Simulation summary

According to r2SCAN meta-GGA, rhombohedral La₂CCl [R-3m, rhombohedral] has a formation energy per atom of -1.26 eV/atom.

According to r2SCAN meta-GGA, rhombohedral MoCoN₂ [R3m, rhombohedral] has a formation energy per atom of -0.23 eV/atom.

According to DFT (PBEsol), rhombohedral TaScCa₂O₆ [R3, rhombohedral] has a formation energy per atom of -3.28 eV/atom.

According to r2SCAN+rVV10, NaTaSeF4 [Pm] has a formation energy per atom of -2.81 eV/atom.

At the r2SCAN+rVV10 level, orthorhombic Co₂Se₂ICl [Pmm2, orthorhombic] shows a formation energy per atom of -0.41 eV/atom.

At the r2SCAN+rVV10 level, triclinic SnHg₂Cl₆ [P1, triclinic] shows a formation energy per atom of -0.97 eV/atom.

At the r2SCAN meta-GGA level, cubic titanium disulphide [Fd-3m, cubic] shows a formation energy per atom of -1.48 eV/atom. When TiS2 (hexagonal, P-3m1) is measured, the formation enthalpy is -407.1 kJ/mol, or -1.406 eV/atom (298 K).

At the r2SCAN meta-GGA level, ZrSnO3 [R-3c] shows a formation energy per atom of -2.54 eV/atom.

According to HSE06 hybrid DFT, NaZrTeSe [R3m] has a formation energy per atom of -1.25 eV/atom.

At the r2SCAN meta-GGA level, cubic MgPb₂TeO₆ [Fm-3m, cubic] shows a formation energy per atom of -1.61 eV/atom.

According to r2SCAN meta-GGA, monoclinic LiSbS₂ [P2/c, monoclinic] has a formation energy per atom of -0.73 eV/atom.

At the r2SCAN meta-GGA level, triclinic Al₂YAsSe₆ [P1, triclinic] shows a formation energy per atom of -1.05 eV/atom.

At the DFT (PBEsol) level, LiInS2 [Cmmm] shows a formation energy per atom of -0.91 eV/atom.

According to r2SCAN+rVV10, NaSrBiI2 [P4/nmm] has a formation energy per atom of -1.40 eV/atom.

According to r2SCAN+rVV10, ZnB2Se4 [I-4] has a formation energy per atom of -0.34 eV/atom.

At the r2SCAN meta-GGA level, monoclinic Zn₂H₄C(CO₃)₂ [Cm, monoclinic] shows a formation energy per atom of -1.05 eV/atom.

At the r2SCAN meta-GGA level, tetragonal TcTiSi₄ [P4/mmm, tetragonal] shows a formation energy per atom of -0.45 eV/atom.

According to r2SCAN+rVV10, hexagonal PtKCs [P6₃/mmc, hexagonal] has a formation energy per atom of -0.03 eV/atom.

According to r2SCAN meta-GGA, orthorhombic ZnPtSi [Pnma, orthorhombic] has a formation energy per atom of -0.44 eV/atom.

At the r2SCAN+rVV10 level, rhombohedral Hf₂NCl₂ [R-3m, rhombohedral] shows a formation energy per atom of -1.86 eV/atom.

According to r2SCAN meta-GGA, B2 ZrPd [Pm-3m] (no spin) has a formation energy per atom of -0.58 eV/atom. Experiment gives ZrPd (Cm) a formation enthalpy of -122.6 kJ/mol, or -0.6353 eV/atom (high-temperature mixing calorimetry at 1400 K).

At the r2SCAN meta-GGA level, rhombohedral Ir₃Nb₃As₄ [R3m, rhombohedral] shows a formation energy per atom of -0.42 eV/atom.

According to r2SCAN meta-GGA, cubic CaNaAs [F-43m, cubic] has a formation energy per atom of -1.05 eV/atom.

According to r2SCAN meta-GGA, trigonal Cu₂CaBaP₂ [P-3m1, trigonal] has a formation energy per atom of -0.94 eV/atom.